Task: estimate the GGA-PBEsol result for Mg2SeTe (P3m1) (at 6 GPa).
Answer: calculated smallest direct gap 1.981 eV

Task: estimate the r2SCAN meta-GGA result for SnAlAgTe$_{4}$ (I$\bar{4}$).
Answer: calculated smallest direct gap 1.213 eV

Q: What does GGA-PBEsol give for Tl3VSe4 (I-43m) (+1.5% biaxial strain in the (111) plane)?
A: The calculated smallest direct gap is 1.458 eV.

Q: What does WC give for Al$_{3}$AsSb$_{2}$ (P3m1) (-2.4% biaxial strain parallel to (0001), zero out-of-plane strain)?
A: The calculated smallest direct gap is 0.503 eV.

Q: What does M06-SX give for 3R-silver gallium oxide?
A: The calculated smallest direct gap is 3.913 eV.
In the lab, AgGaO2 (Pna21) shows a band gap of 2.2 eV (powder).

Task: estimate the N12-SX result for AlGaAsSb (R3m) (-3% biaxial strain parallel to (0001), zero out-of-plane strain).
Answer: calculated smallest direct gap 0.456 eV

Task: estimate the r²SCAN+D3(BJ) result for chlorine monofluoride (P2$_{1}$/c).
Answer: calculated smallest direct gap 2.484 eV

Task: estimate the Hartree-Fock result for HZO (P$\bar{4}$m2).
Answer: calculated smallest direct gap 14.97 eV

Task: estimate the GW (G0W0 from PBEsol) result for α-SrSiO3 (C2/c).
Answer: calculated smallest direct gap 7.126 eV

Task: estimate the TPSSh result for NbHf$_{2}$ScO$_{8}$ (I$\bar{4}$).
Answer: calculated smallest direct gap 4.568 eV

Task: estimate the DFT-LDA result for Hg$_{3}$NI$_{3}$ (Pm) (remark: doubtful: the gap is so narrow that the bands may be crossed or inverted).
Answer: calculated smallest direct gap 0.093 eV

Task: estimate the revM06 result for AlGa$_{3}$PAs$_{3}$ (Pmm2).
Answer: calculated smallest direct gap 3.321 eV

Q: What does GGA-PBEsol give for Ga$_{2}$InP$_{2}$As (I$\bar{4}$m2) (+3.6% biaxial strain parallel to (001), zero out-of-plane strain)?
A: The calculated smallest direct gap is 0.250 eV.

Task: estimate the HSE06 hybrid DFT result for Al$_{5}$P$_{3}$BiSb (R3m).
Answer: calculated smallest direct gap 0.561 eV

Task: estimate the HSEsol result for AlGaAs$_{2}$ (I$\bar{4}$2d) (at the lattice parameters of GaAlP$_{2}$).
Answer: calculated smallest direct gap 1.795 eV

Q: What does DD-RSH-CAM give for Mg$_{2}$Be$_{2}$Se$_{3}$Te (R3m) (+1% [1$\bar{1}$00] uniaxial strain)?
A: The calculated smallest direct gap is 2.613 eV.

Task: estimate the DFT-LDA result for cadmium selenide (P4$_{2}$/mnm) (at the lattice parameters of CdS).
Answer: calculated smallest direct gap 1.132 eV
When unstrained CdSe (hexagonal, P63mc) is measured, the band gap is 1.8 eV.

Task: estimate the HSE06 hybrid DFT result for PdSr$_{2}$O$_{4}$ (Cmmm).
Answer: calculated smallest direct gap 2.627 eV

Task: estimate the HISS+SOC result for AgCs$_{4}$I$_{3}$ (Cmmm) (at a pressure of 4 GPa).
Answer: calculated smallest direct gap 1.953 eV

Q: What does r2SCAN meta-GGA give for chalcopyrite CuAlS2 (I-42d)?
A: The calculated smallest direct gap is 2.283 eV.
Experimentally, it has a band gap of 3.5 eV (chalcopyrite).

Q: What does TASK give for Sr2SCl2 (P-3m1)?
A: The calculated smallest direct gap is 5.796 eV.

Task: estimate the HSE06 hybrid DFT result for sodium tin bromide (Cmc2$_{1}$).
Answer: calculated smallest direct gap 3.178 eV

Task: estimate the HSE06 hybrid DFT result for GaB$_{2}$P$_{3}$ (P3m1).
Answer: calculated smallest direct gap 2.019 eV

Task: estimate the HSE06 hybrid DFT result for In$_{6}$PSb$_{5}$ (C222).
Answer: calculated smallest direct gap 0.310 eV

Q: What does GGA-PBEsol give for Mg$_{2}$Sr$_{3}$BaAs$_{4}$ (Cm)?
A: The calculated smallest direct gap is 1.038 eV.

Task: estimate the GGA-PBEsol result for Al$_{2}$InSc$_{2}$N$_{5}$ (R$\bar{3}$m) (-3.6% biaxial strain parallel to (0001), zero out-of-plane strain).
Answer: calculated smallest direct gap 1.377 eV

Task: estimate the HSE06 hybrid DFT result for Zn$_{3}$Hg$_{3}$Se$_{4}$Te$_{2}$ (Cm).
Answer: calculated smallest direct gap 0.774 eV

Task: estimate the CAM-B3LYP result for ZnSiN2 (I-42d) (at 5 GPa).
Answer: calculated smallest direct gap 8.019 eV

Task: estimate the B3LYP result for ZnMgO$_{2}$ (P$\bar{4}$m2) (+2% [001] uniaxial strain).
Answer: calculated smallest direct gap 4.066 eV
Measurements on ZnMgO2 (alloy, P63mc) find a band gap of 4.5 eV (film).

Task: estimate the HSE06 hybrid DFT result for SnIr$_{3}$Ti$_{3}$Li$_{3}$Si$_{2}$ (Imm2).
Answer: calculated smallest direct gap 1.925 eV

Q: What does DSH give for magnesium indium sulfide (I$\bar{4}$2m)?
A: The calculated smallest direct gap is 3.479 eV.

Task: estimate the HSE06 hybrid DFT result for LaTaO4 (Cmc21) (+1% uniaxial strain along [010]).
Answer: calculated smallest direct gap 5.082 eV